DFT results

PBEsol gives Mg2SnTe3 (space group No. 164) a volume of 27.7 Å³ per atom.
HSE06 predicts that scandium(III) telluride (space group No. 70) (at 2 gigapascals) has a calculated smallest direct gap of 0.438 eV.
HSE06+D3 gives Mg2Al2Se5 (space group P-3m1) (+1.5% shear strain between [1-100] and [0001]) a mean distance to the nearest neighbour of 2.450 Å, a shortest distance from Al to its first shell of neighbours of 2.281 Å and a longest distance from Al to its first shell of neighbours of 2.464 Å.
HSEsol gives wurtzite-stannite Cu2ZnGeS4 (space group Pmn21) (+1.6% uniaxial strain along [010], other dimensions held) a calculated smallest direct gap of 1.692 eV. Experiment gives unstrained Cu2ZnGeS4 (Pmn21) a smallest direct gap of 2.38 eV (300 K, electrolyte electroreflectance).
SOGGA predicts that W3Co2Al3 (space group No. 189) has a density of states within about 0.2 eV of the Fermi level of 0.638 states/eV per atom.
PBEsol+DMFT gives Pd6Cu (space group No. 12) a largest lasting moment of a d shell in the paramagnet of 0.110 μB, a largest instantaneous moment of a d shell of 0.707 μB and a mass enhancement of the quasiparticles of 1.204.
rev-vdW-DF2 gives Ca3Ag2Sn2As4 (space group No. 164) an energy of formation of -0.63 eV per atom.
r2SCAN predicts that Hf3TaFe4 (space group No. 123) has a net moment of 0.15 μB per atom.
rev-vdW-DF2 gives oxygen (space group No. 136) (at 2 gigapascals) an onset of strong absorption (10 per μm) of 5.588 eV, a reflectance at 589 nm of 4.348 %, a refractive index at 589 nm of 1.527, an extinction coefficient at 589 nm of 0.000, a refractive index at 193 nm of 2.079 and an extinction coefficient at 193 nm of 0.989. In the lab, O2 (solid) at ambient pressure shows a refractive index of 1.25 (4 K).
r2SCAN gives KGaPbS4 (space group No. 82) an energy of formation of -0.72 eV per atom.
r2SCAN predicts that BaGd2Se3 (space group C2/m) (+1.6% biaxial strain in the (100) plane) has a volume of 28.4 Å³ per atom.
TASK predicts that SiAsS3 (space group C2/m) has an onset of strong absorption (10 per μm) of 2.635 eV, a reflectance at 589 nm of 26.96 %, a refractive index at 589 nm of 3.160, an extinction coefficient at 589 nm of 0.000, a refractive index at 193 nm of 1.382 and an extinction coefficient at 193 nm of 1.235.